Co$_{2}$NiRuSi$_{8}$ in #10; revTPSS; average DOS within approximately ±0.4 eV of the Fermi level 0.330 states/eV per atom
δ-titanium mononitride; PBEsol; average DOS within approximately ±0.2 eV of the Fermi level 0.408 states/eV per atom; Fermi-surface average of v$_{F}$ 7.229 10⁵ m/s; polycrystalline shear modulus in the Voigt-Reuss-Hill approximation 204.2 GPa; polycrystalline Young's modulus (Hill) 500.7 GPa; elastic modulus C$_{11}$ 654.2 GPa; elastic modulus C$_{12}$ 129.7 GPa; vs experiment: shear modulus = 210 GPa (polycrystal, 298 K), Young's modulus = 343 GPa, C11 = 625 GPa (cubic), C12 = 165 GPa (cubic)
CaMn2Sb2 in P-3m1; HSE06; theoretical E$_{g}$^dir 1.934 eV; max. atomic spin moment m$_{s}$ 4.353 Bohr magnetons; vs experiment: ordered moment = 3.38 μB (for Mn, by neutron diffraction, on a powder, where another study found 2.8 μB)
galena (lead sulphide); r²SCAN; a-axis length 5.975 Å; calculated density 7.451 g/cm³; mean nearest-neighbour distance 2.987 Å; shortest center-to-vertex distance in the Pb coordination polyhedron 2.987 Å; maximum distance from Pb to its first-shell neighbors 2.987 Å; vs experiment: a = 5.935 Å (rock salt, 300 K), density = 7.6 g/cm³ (rock salt, 300 K)
sulphur (S) in #152; r²SCAN; calculated density 1.980 g/cm³; mean nearest-neighbour distance 2.071 Å; c 4.398 Å; average S-site bond length (2 nearest neighbors) 2.071 Å; vs experiment: S (phase not stated): density = 2.1 g/cm³ (293 K, higher of two allotrope values)
silicon carbide (SiC) in #8; TPSS; heat of formation 0.26 eV atom⁻¹; vs experiment: SiC (β, cubic, F-43m): formation enthalpy = -65.3 kJ/mol (298 K)
Li2Mn3GaO8 in R-3m, at 12 GPa; r²SCAN; net magnetization 0.57 Bohr magnetons per atom
NiP$_{2}$Se$_{6}$Sn in #5; HSE06; net magnetization 0.20 Bohr magnetons per atom
CGeSiSn in #8, +1% axial strain in the [001] direction; PBE; maximum distance from Si to its first-shell neighbors 1.866 Å
AsCs$_{2}$SeY in #187; PBEsol (remark: without LO-TO splitting); highest-frequency Γ mode without LO–TO splitting 223 cm-1
HfN$_{3}$VZr in #44; SevenNet-l3i5 (machine-learned potential) (remark: without LO-TO splitting); highest-frequency Γ mode without LO–TO splitting 536 cm-1
platinum diselenide (PtSe$_{2}$), two-dimensional (2D) nanosheet, strained -2% along both in-plane axes; PBE; strain energy E$_{s}$ 9.590 meV/atom; avg. in-plane σ$_{2D}$ (tension > 0) -1.928 N/m
ordered WSe$_{1.5}$Te$_{0.5}$, two-dimensional (2D) nanosheet, uniaxially strained in-plane by +2.25%, normal to a shortest lattice vector, remaining dimensions unchanged; PBE (remark: doubtful); CBM depth below vacuum 3.93 eV
cubic lead titanium oxide in #221, input space group Pmmm, No. 47; HSE06; theoretical band-gap energy 2.68 eV
S$_{4}$Se$_{4}$Sn$_{3}$Ti in #156, under biaxial strain of +1.5% in the (0001) plane; SevenNet-0+D3(BJ) (machine-learned potential); strain energy E$_{s}$ 3.792 meV/atom; mean in-plane stress σ$_{∥}$ (positive = tensile) 1.734 GPa
O$_{4}$STa$_{2}$ in #12, external pressure of 6 GPa; PBE; mean atomic volume 19.8 Å³ per atom
AlCuTi$_{2}$ in #123, +1% biaxial (001) strain at constant perpendicular cell length; PBEsol; average DOS within approximately ±0.2 eV of the Fermi level 0.996 states/eV per atom
bismuth-V; r2SCAN+SOC; total density of states (TDOS) at E$_{F}$ 0.656 states/eV per atom; Fermi-surface average of v$_{F}$ 11.51 10⁵ m/s
ordered InP$_{0.5}$As$_{0.5}$ in #8, -1% axial strain in the [100] direction; GFN1-xTB (tight binding); strain energy E$_{s}$ 0.454 meV/atom; uniaxial stress (+ tensile, − compressive) -0.540 GPa
monoclinic HfNbTi₂O₈ in Pm; RPBE (remark: doubtful: it includes the strain energy of another functional's geometry); heat of formation -2.97 eV atom⁻¹
Y2ZrO5 in C2/c, +1.5% biaxial strain in the (001) plane; PBE; mean atomic volume 14.7 Å³ per atom
TaN in P63/mmc; PET-OMAD-S (machine-learned potential); elastic modulus C$_{44}$ 219.1 GPa; Hill-averaged Poisson ratio 0.242; longitudinal acoustic velocity (polycrystalline average) 6.162 km/s; polycrystalline transverse sound velocity 3.596 km/s; θ$_{D}$^el 540.0 K
CdSe$_{3}$Zn$_{2}$ in #156; r²SCAN; mean atomic volume 24.5 Å³ per atom
BiFeO$_{6}$Sc$_{2}$ in #8; PBE; electron band mass 4.77 m_0
AlGaO$_{3}$ in #160; LDA (remark: doubtful: it includes the strain energy of another functional's geometry); heat of formation -2.63 eV atom⁻¹
AlGa$_{2}$ScSe$_{6}$ in #146; PBE; theoretical E$_{g}$^dir 0.890 eV
alpha-quartz germanium oxide in #152; PBE; energy difference ΔE with respect to the P6222 phase -73.52 meV/atom
B2 AgLi; r2SCAN+D3(BJ); elastic modulus C$_{44}$ 36.09 GPa; Hill-averaged Poisson ratio 0.368
Zr3MoN2 in Imm2; PBE; heat of formation -1.05 eV atom⁻¹
InNi$_{2}$Sb in #71, external pressure of 2 GPa; PBE; mean atomic volume 16.2 Å³ per atom
O$_{3}$PbRu in #221; revPBE; average DOS within approximately ±0.2 eV of the Fermi level 0.428 states/eV per atom; electron spin polarization in an energy window around E$_{F}$ -15.74 %; max. atomic spin moment m$_{s}$ 1.143 Bohr magnetons
ordered Sn$_{0.7}$Si$_{0.3}$ in #44; PBEsol; mean atomic volume 23.9 Å³ per atom